[PBEsol] spinel magnesium thioaluminate: volume = 18.7 Å³/atom [lab value: MgAl2S4 (Pnma): volume 19.10 Å³/atom (diffraction)]
[HSE06] MoWS2Se2 in P-6m2, no. 187: computed electronic band gap = 1.32 eV [lab value: MoWS2Se2 (alloy, P63/mmc): optical gap 1.74 eV (nanostructure, UV-Vis absorbance)]
[LDA] Cd3TeS2 in Cmc21, +2.4% uniaxial strain along [100]: volume = 27.3 Å³/atom
[PBE] SrZnRuO4 in I4mm, no. 107: D(E) averaged from about 0.2 eV below to about 0.2 eV above EF = 0.466 states/eV per atom
[vdW-DF2] CaCu5-type LaCo5: magnetic moment = 1.19 μ_B/atom [lab value: saturation moment per atom 1.21 μB]
[PET-OMat-S (machine-learned potential)] V3Sb2Se3 in P-62m, no. 189, -1.2% uniaxial strain along [0001]: volume = 20.4 Å³/atom
[PBE] Sr2ZrGeS6 in P-3m1, no. 164: mass density = 3.704 g/cm^3, mean NN distance = 2.577 Å, unit-cell parameter a = 6.770 Å, length of lattice vector c = 6.001 Å, mean bond length between the Ge site and its 6 nearest neighbours = 2.425 Å
[r2SCAN] In3GaNSb3 in Amm2, no. 38: D(E) averaged from about 0.2 eV below to about 0.2 eV above EF = 0.204 states/eV per atom
[PBE0] NbOCl3 in P42/mnm: computed minimum vertical band gap = 4.492 eV
[PBEsol] In4B2P3Sb2As in Cm, no. 8: E_form = 0.06 eV per atom
[PBEsol] SrFe2GeO6 in P4/mmm, at 2 GPa: D(E) averaged from about 0.2 eV below to about 0.2 eV above EF = 0.238 states/eV per atom, spin polarization around the Fermi energy = -30.46 %, largest single-site spin moment (m_max) = 2.347 μB
[optB88-vdW] 1T-tin diselenide in P-3m1, no. 164 (remark: without LO-TO splitting): top zone-centre optical mode = 223 1/cm
[PBEsol] silver tetraiodomercurate in I-4, no. 82, +1.2% biaxial strain in the (001) plane (remark: without LO-TO splitting): top zone-centre optical mode = 127 1/cm
[HSE06@PBE] aluminum tantalate in C2/m, no. 12: computed electronic band gap = 5.97 eV
[r²SCAN+rVV10] PtNiTe2 in R3m, no. 160, +2.25% biaxial strain in the (0001) plane, other dimensions held: computed electronic band gap = 0.00 eV
[PET-OMat-S (machine-learned potential)] In3P2Sb in P3m1, no. 156: E_form = -0.14 eV per atom